Simulation summary

* Ni9Fe2As (P4/mmm), under an applied pressure of 7.5 GPa: DFT (r2SCAN) calculated Eg 0.0 eV
* CdPd2 (C2/m): hybrid DFT (HSE06) volume 16 Å³ per atom
* C4H4Br2HgN2 (C2/c): rVV10 CBM effective mass 0.56 m0
* ordered Mg0.5Zn0.25Cd0.25O (C2/m): SevenNet-0 (machine-learned potential) volume 11 Å³ per atom
* RuV2 (P-3m1): DFT (PBEsol) bulk modulus B0 258 GPa
* C4H2N10O7 (Pc), under an applied pressure of 6 GPa: HSE06+D3(BJ) calculated minimum direct band gap 3.426 eV, hole effective mass (harmonic mean over directions) 2.645 m0
* ordered Pt3Te0.5Se3.5 (Cm): r2SCAN+rVV10 average distance from the Pt site to its 6 nearest neighbors 2.563 Å
* Rh2MnY (P4/mmm): DFT (PBEsol) (remark: without LO-TO splitting) maximum zone-center phonon frequency (no LO-TO splitting) 226 cm^-1
* naphthalene (C10H8): r2SCAN+D3(BJ) volume 9 Å³ per atom [experiment: volume = 9.51 Å³/atom (293 K, diffraction)]
* C10H15N3S8 (P1): HSE06+D3 mass density 1.542 g/cm³, average nearest-neighbor distance 1.244 Å, a 6.025 Å, lattice constant b 8.705 Å, length of lattice vector c 9.562 Å, average distance from the S site to the atoms in its nearest-neighbour shell 1.548 Å
* Sc4Ga2N3P3 (P3m1): hybrid DFT (HSE06) calculated Eg 1.0 eV
* AgSc5S8 (F-43m), -0.5% biaxial strain parallel to (111): DFT (PBEsol) strain energy per atom 0.416 meV per atom, average in-plane normal stress (+ tensile, − compressive) -0.557 GPa
* Ga4PdSc5 (P4/mmm): DFT (PBEsol) bulk modulus B0 91 GPa
* Cs2Na2HfTe4 (C222): MS2 calculated Eg 2.4 eV
* SnNb2 (P6_3/mmc): BEEF-vdW calculated Eg 0.0 eV
* Pb3Ge6C (R3m), lattice fixed to that of Sn3Ge6C: EV93 average DOS within approximately ±0.2 eV of the Fermi level 0.310 states/eV per atom
* 3R-Lu2CCl2, ε_[1-100] = +2%, uniaxial: PET-MAD-S 1.6+D3(BJ) (machine-learned potential) volume 20 Å³ per atom
* PtPd2Yb (P4/mmm), +0.8% biaxial strain parallel to (001): DFT (r2SCAN) strain energy per atom 1.145 meV per atom, average in-plane normal stress (+ tensile, − compressive) 1.413 GPa
* MgPd3 (I4/mmm): DFT (r2SCAN) volume 15 Å³ per atom
* TiRuRhB (F-43m): PET-OMat-S (machine-learned potential) bulk modulus B0 247 GPa
* Al4NiY2Si2 (I4/mmm): MACE-MPA-0 (machine-learned potential) GH 60.16 GPa, Hill Young's modulus EH 148.5 GPa, elastic tensor component C11 165.8 GPa, elastic tensor component C12 54.15 GPa, elastic tensor component C13 52.67 GPa, elastic tensor component C33 188.2 GPa
* MoO3 (Cmcm), +0.8% biaxial strain parallel to (100): hybrid DFT (HSE06) calculated Eg 1.1 eV [experiment: unstrained MoO3 (orthorhombic layer structure, Pbnm, Pnma): band gap = 3.05 eV (298 K)]
* V3MgN (Pm-3m), lattice fixed to that of MgTi3N: hybrid DFT (HSE06) net magnetic moment μ 1.1 Bohr magnetons per atom
* Ti6Fe2Co3Ir (I4mm), -4.5% biaxial strain in the (110) plane: DFT (r2SCAN) (remark: doubtful) volume 13 Å³ per atom
* CdCa2O2I2 (C2/m): DFT (LDA) ΔHf -2.3 eV per atom
* Ti2CoN2 (I4/mmm): MACE-MPA-0 (machine-learned potential) ΔHf -1.3 eV per atom
* NbCrMo2N4 (P-3m1): DFT (PBEsol) average DOS within approximately ±0.2 eV of the Fermi level 0.438 states/eV per atom, GH 232.4 GPa, Hill Young's modulus EH 574.8 GPa, elastic tensor component C11 630.3 GPa, elastic tensor component C12 214.4 GPa, elastic tensor component C13 199.1 GPa
* Zn2Cd5Se7 (R3m): hybrid DFT (HSE06) calculated Eg 1.6 eV
* ordered Cd0.6Mg0.4S0.2Te0.8 (Cm): PET-OMAD-S (machine-learned potential) GH 13.16 GPa, Hill Young's modulus EH 35.59 GPa, Poisson's ratio from the Hill-averaged bulk and shear moduli 0.352, polycrystalline longitudinal sound velocity 3.441 km/s, isotropic aggregate VS 1.643 km/s, ΘD (elastic) 174.0 K
* InAl2GaCo3 (C2/m), -3% biaxial strain parallel to (001): DFT (PBEsol) volume 13 Å³ per atom
* NiCaO2 (P4/mmm): hybrid DFT (HSE06) volume 11 Å³ per atom
* C4N5O3 (P-1), under an applied pressure of 4.5 GPa: vdW-DF3-opt2 volume 10 Å³ per atom